Calculations on InGaAl2O6 (R3) (+2.4% biaxial strain in the (0001) plane) with PBE0@PBE yield a calculated E_gap of 4.95 eV.
With DFT-HSE06, we obtain for tetragonal Pb₂BiVO₆ (P4/mmm) (remark: not the ground state) a maximum site-projected spin moment of 1.012 Bohr magnetons.
Calculations on Na2Ti2Sb2O (I4/mmm) (+2.4% biaxial strain in the (110) plane) with DFT-PBE yield a lattice strain perpendicular to the (110) planes of -1.695 %.
With DFT-PBEsol, we obtain for Pb3MgSnS5 (I4mm) (at 2 GPa) a volume of 23.3 Å³ per atom.
Calculations on hexagonal MoReS₄ (P6̄m2) (under 1 GPa) with r2SCAN+rVV10 yield a density of states N(E) averaged over approximately E_F ± 0.2 eV of 0.523 states/eV per atom.
With PBE0@PBE, we obtain for monoclinic Ge₂COS (Cc) ((001) plane strained biaxially by +1.5%, remaining dimensions unchanged) a calculated E_gap of 3.00 eV.
Calculations on AgAl5 (C2/m) with LAK yield a density of states N(E) averaged over approximately E_F ± 0.2 eV of 0.317 states/eV per atom.
With LDA+U, we obtain for hexagonal CdZnSe₂ (P6₃mc) (ε_biax = +3% in the (0001) plane) a calculated lowest direct band-gap energy E_dir of 0.530 eV. When unstrained CdZnSe2 (alloy, F-43m) is measured, the band gap is 2.1 eV (experimental value quoted from Adachi's 2009 compilation).